DFT results

Within r2SCAN, monoclinic Mn2CdS3 (space group Cc, no. 9) is found to have a net spin moment of 0.0 μ_B/atom.
Bi2O3 (space group P212121) was studied in r2SCAN, where its bulk modulus B0 equals 57 GPa. In experiments on Bi2O3 (alpha, monoclinic, P21/c), the bulk modulus is 85.4 GPa (powder, 300 K, high-pressure synchrotron XRD).
Within r²SCAN+U, the (10-1) surface of Cu2NiO3 (space group C2/m) is found to have an ionization potential of 5.4 eV.
Within r²SCAN+U, alpha-Co2P2O7 is found to have a highest magnetic moment on any atom of 2.65 μ_B, a net magnetization of 0.00 T and a ferromagnetic stabilization energy relative to the lowest competing magnetic order of -3 meV per magnetic atom.
Within r2SCAN, rhombohedral RhFe3Si4 (space group R3, no. 146) is found to have a formation energy per atom of -0.4 eV atom⁻¹.
Co2Ti3V(PO4)6 (space group R3) was studied in r²SCAN+U, where its bulk modulus B0 equals 144 GPa.
Within r²SCAN+U, CuMn3O4 (space group C2/m) is found to have a highest magnetic moment on any atom of 4.08 μ_B, a net magnetization of 0.00 T, a magnitude of the spin polarization at the Fermi level of 0.00 % and a ferromagnetic stabilization energy relative to the lowest competing magnetic order of -21 meV per magnetic atom.
Within r2SCAN, rhombohedral Mn5Nb2Ti3 (space group R-3m, no. 166) is found to have a highest magnetic moment on any atom of 1.11 μ_B, a net magnetization of 0.17 T and a magnitude of the spin polarization at the Fermi level of 67 %.
Zr2TiO6 (space group P21/c) was studied in r2SCAN, where its formation energy per atom equals -3.6 eV atom⁻¹.
orthorhombic BN (space group Pbam, no. 55) was studied in HSE06+D3, where its calculated smallest direct gap equals 7.89 eV, its theoretical density equals 3.51 g/cm3 and its ΔE vs. competing phases equals 87 meV atom⁻¹. As measured, BN (cubic (c-BN), F-43m) has a density of 3.49 g/cm³. As measured, BN (hexagonal (layered), P63/mmc) has a smallest direct gap of 6.42 eV (film, 300 K, photocurrent excitation spectroscopy).
monoclinic PtNiGeO5 (space group P2_1/c, no. 14) was studied in r²SCAN+U (remark: the magnetic order is undecided), where its net spin moment equals 0.2 μ_B/atom.
Within r²SCAN+rVV10, orthorhombic Zn2Mg2SiN4 (space group Pbca, no. 61) is found to have a formation energy per atom of -0.8 eV atom⁻¹.
Within a fit to the RPA's screening (on r²SCAN's bands), Sb2Si3S6 (space group P-1) is found to have a screening parameter μ of 1.16 Å⁻¹.
trigonal Ti3LiTe6 (space group P-3m1, no. 164) was studied in r²SCAN+rVV10, where its calculated Eg equals 0.0 eV.
monoclinic Bi2B9S9 (space group P2/m, no. 10) was studied in HSE06, where its calculated smallest direct gap equals 0.17 eV.
Within r2SCAN, monoclinic ReNaSiO6 (space group P2/c, no. 13) is found to have a formation energy per atom of -2.3 eV atom⁻¹.
Within r2SCAN, the (11-2) face of monoclinic Al2CoMn5Ta4 (space group C2/m, no. 12) is found to have a surface energy γ of 2.7 J m-2.
triclinic Li2C2O4·6H2O (space group P-1, no. 2) was studied in r²SCAN+rVV10, where its calculated Eg equals 4.1 eV.
triclinic IrZrYO6 (space group P-1, no. 2) was studied in r2SCAN (remark: the magnetic order is undecided), where its net spin moment equals 0.0 μ_B/atom.
monoclinic Nd2PbSi2Se8 (space group Cc, no. 9) was studied in HSE06 (remark: 4f levels left out), where its calculated smallest direct gap equals 2.63 eV and its calculated energy gap including spin-orbit interaction equals 2.22 eV.
monoclinic Mo2CrBe3N6 (space group Cm, no. 8) was studied in HSE06, where its calculated smallest direct gap equals 1.41 eV.
Within HSE06, CuAu-ordered Ga2SbAs (space group P-4m2, no. 115) is found to have a calculated Eg of 0.7 eV. Experimentally, GaAs0.5Sb0.5 (alloy, F-43m) has a band gap of 0.81 eV.
BaAu2SiS4 (space group P422) was studied in r2SCAN, where its net spin moment equals 0.0 μ_B/atom.
Co2Si (space group Pnma) (compare: mixture) was studied in PBEsol against the same mixture relaxed again, where its ΔE vs. competing-phase mixture (PBEsol) equals -94 meV atom⁻¹.
trigonal ZnSb2Te4 (space group P-3m1, no. 164) was studied in HSEsol, where its calculated Eg equals 0.6 eV.
BaTi2O4 (space group Pmmn) was studied in r²SCAN+U, where its average volume per atom equals 15 A^3/atom.
Within PBEsol, hexagonal Mn2B5 (space group P6_3/mmc, no. 194) is found to have a shear modulus of 248 GPa and an E of 583 GPa.
tetragonal TaRuO5 (space group P4/nmm, no. 129) was studied in r²SCAN+rVV10, where its formation energy per atom equals -1.8 eV atom⁻¹.
monoclinic Cu3SF (space group P2_1, no. 4) was studied in r²SCAN+rVV10, where its average volume per atom equals 14 A^3/atom.
NbPd3Te3 (space group P21/m) was studied in r²SCAN+rVV10, where its formation energy per atom equals -0.4 eV atom⁻¹.
monoclinic Mn3Li8Ge4O15 (space group Cm, no. 8) was studied in r²SCAN+U, by a search for non-collinear orders, where its net magnetic moment (non-collinear calculation) equals 0.00 μB per formula unit.
trigonal GaScO (space group P-3, no. 147) was studied in r2SCAN, where its net spin moment equals 0.0 μ_B/atom.